With GFN1-xTB (tight binding), we obtain for Bi2SbSe4 (space group Imma) (remark: doubtful: it relaxed to a cell whose proportions differ from the given one's by over 8%) a frequency of the lowest Γ-point optical mode (negative values denote imaginary frequencies) of -86.73 1/cm.

With SCAN, we obtain for trigonal GaBN2 (space group No. 156) a cell volume per atom of 8.8 Å3/atom.

With PET-OMAD-S (machine-learned potential), we obtain for Ga5Al2As3Sb4 (space group R3m) a frequency of the lowest Γ-point optical mode (negative values denote imaginary frequencies) of 28.35 1/cm.

With DFT (r2SCAN), we obtain for tetragonal Sc4RhAg3 (space group No. 123) a B0 of 100 GPa.

With DFT-PBEsol, we obtain for orthorhombic Hg2Cd3Se4Te (space group No. 44) an E_f of -0.38 eV per atom.

Calculations on monoclinic VFe2Pt2 (space group No. 12) (uniaxial strain ε = +2% along [010]) with DFT (r2SCAN) (remark: doubtful) yield a D(E) averaged from about 0.2 eV below to about 0.2 eV above EF of 0.674 states/eV per atom, a spin polarisation in the vicinity of the Fermi level of -23.98 % and a max. atomic spin moment ms of 3.009 μB.

With MACE-MPA-0 (machine-learned potential), we obtain for rhombohedral CsLiTlBi (space group No. 160) a Voigt–Reuss–Hill shear modulus of 7.25 GPa, an E_VRH of 18.76 GPa, a second-order elastic constant C11 of 27.88 GPa, a second-order elastic constant C12 of 12.27 GPa, a second-order elastic constant C13 of 9.46 GPa and a second-order elastic constant C33 of 20.53 GPa.

Calculations on tetragonal Hf5MoCu2 (space group No. 139) with DFT-PBEsol yield a cell volume per atom of 17.9 Å3/atom.

With MACE-MPA-0 (machine-learned potential), we obtain for tetragonal MgRuNi2C (space group No. 123) a frequency of the lowest Γ-point optical mode (negative values denote imaginary frequencies) of 79.49 1/cm.

With DFT (r2SCAN), we obtain for orthorhombic Na4Si3Ge (space group No. 25) ((010) biaxial strain, ε = -0.5%) a D(E) averaged from about 0.2 eV below to about 0.2 eV above EF of 0.252 states/eV per atom, a strain energy of 0.306 meV/atom and a mean in-plane stress σ∥ (positive = tensile) of -0.456 GPa.

Calculations on C12H6N2O2S2 (space group P21/c) (at 4 GPa) with rev-vdW-DF2 (remark: doubtful) yield a directional harmonic mean hole mass ⟨1/mh*⟩⁻¹ of 2.579 mₑ.

With r²SCAN+D3(BJ), we obtain for monoclinic HfSnSe4 (space group No. 12) a cell volume per atom of 26.2 Å3/atom.

Calculations on Ba5SrTi4O14 (space group Amm2) with PBEsol+U yield a me* of 0.67 mₑ.

With DFT (r2SCAN), we obtain for BaLaBS4 (space group C2/m) an E_f of -1.85 eV per atom.

Calculations on monoclinic InCu7O4 (space group No. 12) with SevenNet-l3i5 (machine-learned potential) (remark: doubtful: it relaxed to a cell whose proportions differ from the given one's by over 8%) yield an E_f of -0.46 eV per atom.

With DFT-PBEsol, we obtain for a 2D sheet of SnGeS2Se2 an EA of 5.62 eV.

With hybrid DFT (HSE06), we obtain for rhombohedral Pt (platinum) (space group No. 166) a cell volume per atom of 15.2 Å3/atom. When Pt (Fm-3m) is measured, the volume is 15.09 Å³/atom (diffraction).

With DFT-PBEsol, we obtain for Ta2V3Rh (space group R-3m) (remark: without LO-TO splitting) a highest Γ-point phonon frequency of 391 1/cm.

Calculations on orthorhombic Pt10PbSi (space group No. 47) with r²SCAN+rVV10 yield a D(E) averaged from about 0.4 eV below to about 0.4 eV above EF of 0.730 states/eV per atom.

Calculations on rhombohedral potassium niobate ((11-20) biaxial strain, ε = -4.5%) with r²SCAN+D3(BJ) yield a me* of 0.46 mₑ.

With r²SCAN+D3(BJ), we obtain for rhombohedral TaS2 (tantalum disulfide) (space group No. 160) (pressurized to 6 GPa) a second-order elastic constant C13 of 30.46 GPa, a second-order elastic constant C33 of 127.5 GPa, a second-order elastic constant C44 of 28.08 GPa and a polycrystalline Poisson's ratio ν (Hill average) of 0.269.

Calculations on orthorhombic La2NiSn (space group No. 62) with SevenNet-0 (machine-learned potential) (remark: doubtful: it relaxed to a cell whose proportions differ from the given one's by over 8%) yield a frequency of the lowest Γ-point optical mode (negative values denote imaginary frequencies) of 34.12 1/cm.

Calculations on monoclinic Ga3B2As4Sb (space group No. 8) with DFT (LDA) yield a computed smallest valence-to-conduction band gap at the same k-point of 0.579 eV.

Calculations on TiO2(B) (space group C2/m) with hybrid DFT (HSE06) yield a computed VBM–CBM gap of 4.35 eV. When it is measured, the band gap is 3.0 eV (TiO2 (B), n-type).

Calculations on orthorhombic ZnCoO2 (space group No. 47) with PBEsol+DMFT yield a largest paramagnetic-state d-shell local moment at long times of 2.868 μB and a maximum instantaneous local moment of a d shell of 2.890 μB.

Calculations on rhombohedral SrB2PtO6 (space group No. 148) with DFT (r2SCAN) yield a median optical transition energy E_med of 7.487 eV.

With HSE06+D3(BJ), we obtain for orthorhombic GeAs2 (germanium diarsenide) (space group No. 55) a computed smallest valence-to-conduction band gap at the same k-point of 1.115 eV. When GeAs2 (Pbam) is measured, the band gap is 1.06 eV.

With optB88-vdW, we obtain for hcp copper (space group No. 194) a longitudinal sound speed in the polycrystalline material of 4.943 km/s, a S-wave velocity of the polycrystalline material of 2.364 km/s and a θD from elastic constants of 347.5 K. As measured, Cu (Fm-3m) has a longitudinal speed of sound of 4700 m/s (mean value) and a transverse speed of sound of 2.27 km/s (298 K). As measured, Cu (phase not stated) has a Debye temperature of 343 K (calorimetric, from T^3 law near 0 K).

Calculations on hexagonal YGe2 (space group No. 191) (cell parameters taken from YSi2) with BLYP yield a computed VBM–CBM gap of 0.00 eV. Experiment gives unstrained YGe2 (phase not stated) a band gap of 0 eV (a metal, no gap).

Calculations on hexagonal VCo7 (space group No. 187) with DFT (r2SCAN) (remark: doubtful) yield an E_f of 0.00 eV per atom.

With EV93, we obtain for monoclinic La4SiGeBr4 (space group No. 10) (remark: doubtful) a me* of 0.48 mₑ.

Calculations on CsNa2AsO4 (space group I-42m) with DFT-PBEsol yield a me* of 0.42 mₑ.